Calculated properties

Within r2SCAN+U, rhombohedral Ca3ZnCoO6 [R-3c] is found to have a cell volume per atom of 11.3 Å³ per atom. Within DFT (r2SCAN), Y3Cu5 [Cmcm] is found to have a cell volume per atom of 18.8 Å³ per atom. Within DFT (r2SCAN), Nb2CoPd5 [P-4m2] is found to have a cell volume per atom of 14.9 Å³ per atom. Within r2SCAN+rVV10, NbWS5 [P21/m] is found to have a cell volume per atom of 19.2 Å³ per atom. hexagonal NaHgAs [P6_3mc] was studied in r2SCAN+rVV10, where its cell volume per atom equals 22.0 Å³ per atom. monoclinic Mg3VN2Se2 [P2_1/c] was studied in r2SCAN+rVV10, where its cell volume per atom equals 16.0 Å³ per atom. Within DFT (r2SCAN), rhombohedral CuBe2WN3 [R3m] is found to have a cell volume per atom of 9.0 Å³ per atom. orthorhombic Na4Li5Cu5SiTe9 [C222_1] was studied in HSEsol, where its cell volume per atom equals 22.9 Å³ per atom. triclinic CuVF4 [P1] was studied in r2SCAN+U, where its cell volume per atom equals 12.5 Å³ per atom. Within r2SCAN+U, CaFeRuO4 [P63mc] is found to have a cell volume per atom of 11.6 Å³ per atom. Within DFT (r2SCAN), orthorhombic Ba2La2NbAs5 [Pnma] is found to have a cell volume per atom of 31.1 Å³ per atom. orthorhombic VNiSb [Pnma] was studied in DFT (r2SCAN), where its cell volume per atom equals 15.8 Å³ per atom. orthorhombic Be2PdBr6 [Pmna] was studied in optB86b-vdW, where its cell volume per atom equals 26.1 Å³ per atom. rhombohedral Ag3Fe3Sc2O3F12 [R32] was studied in DFT (r2SCAN), where its cell volume per atom equals 14.3 Å³ per atom. CuMn3F8 [C2/m] was studied in r2SCAN+U, where its cell volume per atom equals 12.5 Å³ per atom. Within r2SCAN+rVV10, monoclinic Y2Te2S [C2/m] is found to have a cell volume per atom of 31.8 Å³ per atom. Within DFT (r2SCAN), trigonal MgB2C6 [P-31m] is found to have a cell volume per atom of 9.4 Å³ per atom. Within r2SCAN+U, Sr6ZrTi3Tc2O18 [C2/m] is found to have a cell volume per atom of 12.4 Å³ per atom. Within r2SCAN+rVV10, TiCu4As2P2 [R-3m] is found to have a cell volume per atom of 15.7 Å³ per atom. orthorhombic Mn4RuOsZn2C [Pmmm] was studied in DFT (r2SCAN), where its cell volume per atom equals 12.8 Å³ per atom. monoclinic Cr6C [P2_1/m] was studied in DFT (r2SCAN), where its cell volume per atom equals 12.3 Å³ per atom. Within DFT (r2SCAN), monoclinic Ba3YInSb4 [C2] is found to have a cell volume per atom of 40.5 Å³ per atom. Al2GeO5 [Pnnm] was studied in r2SCAN+U, where its cell volume per atom equals 11.3 Å³ per atom. orthorhombic CuIn2GeO6 [Pnma] was studied in r2SCAN+rVV10, where its cell volume per atom equals 11.4 Å³ per atom. TaNF2 [P21/c] was studied in r2SCAN+rVV10, where its cell volume per atom equals 11.8 Å³ per atom. 1T'-tungsten disulfide [P2_1/m] was studied in r2SCAN+rVV10, where its cell volume per atom equals 18.6 Å³ per atom. When WS2 (R3m) is measured, the volume is 17.74 Å³/atom (diffraction). Within DFT (r2SCAN), monoclinic LaSmSiO5 [P2_1/c] is found to have a cell volume per atom of 13.9 Å³ per atom. Within DFT (r2SCAN), monoclinic TaRh3Si [P2/m] is found to have a cell volume per atom of 14.1 Å³ per atom. Within r2SCAN+rVV10, MgSc2TaS6 [P-1] is found to have a cell volume per atom of 20.2 Å³ per atom. cubic Ni3Pd4Ga [Im-3m] was studied in DFT (PBEsol), where its cell volume per atom equals 12.9 Å³ per atom. RbPbBi [Pnma] was studied in DFT (r2SCAN), where its cell volume per atom equals 43.9 Å³ per atom. Within DFT (r2SCAN), trigonal LaV2Cu2 [P-3m1] is found to have a cell volume per atom of 18.2 Å³ per atom.